DFT results

EAM (force field) gives Fe2Pt3Pd3 in P4mm an atomic volume of 14 A^3/atom.

DFT (PBEsol) gives SrHgF₃ in #161 a length of lattice vector a of 6.315 Å, a lattice parameter c of 16.31 Å, a volumetric mass density of 6.106 g/cc and a nearest-neighbor distance averaged over all atoms of 2.424 Å.

PW91 predicts that ordered W₀.₅Mo₀.₅N in #164 (under uniaxial strain of +3% in the [0001] direction) has a density of states within about 0.2 eV of the Fermi energy of 0.490 states/eV per atom and an average Fermi velocity of 6.893 10⁵ m/s.

DFT (PBEsol) gives SnZnO₂ in #99 a density of states within about 0.4 eV of the Fermi energy of 0.105 states/eV per atom.

r2SCAN meta-GGA gives AgMoO₃ in #221 a calculated band-gap energy of 0.0 eV.

DFT (PBEsol) predicts that BaSnO₂Se in #123 (lattice fixed to that of BaSnO₂S) (remark: doubtful) has a density of states within about 0.2 eV of the Fermi energy of 0.097 states/eV per atom.

vdW-DF-C09 gives PbAg₄Sb₂ in #166 a density of states within about 0.2 eV of the Fermi energy of 0.233 states/eV per atom.

PBE+D3(BJ) predicts that Ga2Te3 in R-3m has an atomic volume of 26 A^3/atom.

PET-MAD-S 1.6 (machine-learned potential) predicts that GeYSbS₄ in #119 has an enthalpy of formation of -0.9 eV/atom.

DFT (PBE) predicts that YMn₆Sn₆ in #191 has a net magnetization of 1.0 Bohr magnetons per atom.

LAK predicts that AuNi₂ in #139 (antiferromagnetic order between adjacent (100) planes) has a net magnetization of 0.0 Bohr magnetons per atom.

PW91 predicts that ZrV₂ in #227 (lattice fixed to that of ZrFe₂) has a calculated band-gap energy of 0.0 eV.

GFN1-xTB (tight binding) predicts that W₂MoReS₈ in #8 (ε_biax = +2% in the (100) plane, all other strains zero) has a density of states within about 0.4 eV of the Fermi energy of 0.219 states/eV per atom.

PET-OMat-S (machine-learned potential) predicts that SrGaSi₂ in #123 (under 0.5 GPa) has an atomic volume of 21 A^3/atom.

HSE06@PBE predicts that Hg₆Si₂O₇ in #12 has a calculated band-gap energy of 2.1 eV.

DFT (PBEsol) predicts that Pb2SeTe in P4/mmm has an enthalpy of formation of -0.4 eV/atom.

rev-vdW-DF2 gives HfTaSe₄ in #164 (sheared by +2.4% between the [112̄0] and [0001] axes) a nearest-neighbor distance averaged over all atoms of 2.637 Å, a d_min(Ta–first shell) of 2.626 Å and a distance from tantalum to the furthest atom in its first coordination sphere of 2.630 Å.

DFT (PBE) predicts that zinc-blende AlP in F-43m has an enthalpy of formation of -0.6 eV/atom. In experiments on AlP (F-43m), the formation enthalpy is -39.8 kcal/mol (298 K).

DFT (PBEsol) predicts that Pb2HfNbO6 in P4/mmm has an atomic volume of 14 A^3/atom.

HSE06 hybrid DFT predicts that WZ GaAs has a calculated band-gap energy of 0.8 eV. Experimentally, GaAs (phase not stated) has a band gap of 1.42 eV (298 K, direct, high purity).

MACE-MPA-0+D3(BJ) (machine-learned potential) gives a 2D slab of BiSbSTe₂ (under an in-plane biaxial strain of +1.5%) a lowest zone-center optical phonon frequency (negative if imaginary) of 39.28 cm⁻¹.

DFT (PBE) predicts that Li6NBr3 in Fm-3m has an atomic volume of 18 A^3/atom. As measured, Li6NBr3 (Fm-3m) has a volume of 17.59 Å³/atom (diffraction).

DFT (PBE) predicts that alpha′-Ag₃In has a density of states within about 0.2 eV of the Fermi energy of 0.286 states/eV per atom.

DFT (PBE) gives ordered GaTe₀.₅S₀.₅ in #166 an enthalpy of formation of -0.3 eV/atom.